Computed values

Within DFT (PBE), ZnSnSe2 (space group Pm) is found to have a calculated bandgap of 0.46 eV. Pb3Se2Te (space group No. 139) was studied in HSE06 hybrid DFT, where its calculated bandgap equals 0.67 eV. Within GLLB-SC, a 2D sheet of molybdenum(IV) sulfide is found to have a calculated bandgap of 2.45 eV. AgCu3Au2Sn2 (space group No. 38) was studied in DFT (PBE), where its calculated bandgap equals 0.00 eV. Ba2ZrSnO6 (space group No. 123) was studied in r2SCAN meta-GGA, where its calculated bandgap equals 3.08 eV. Experiment gives BaZr0.5Sn0.5O3 (alloy, Pm-3m) a band gap of 4.2 eV (UV-vis diffuse reflectance at room temperature). Within r2SCAN meta-GGA, La2ScTiO6 (space group No. 123) (at 1.5 GPa) is found to have a calculated bandgap of 0.00 eV. Ba2SrHf3O9 (space group No. 123) was studied in HSE06 hybrid DFT, where its calculated bandgap equals 5.08 eV. Within revPBE, Zr6PtGa2 (space group No. 189) is found to have a calculated bandgap of 0.00 eV.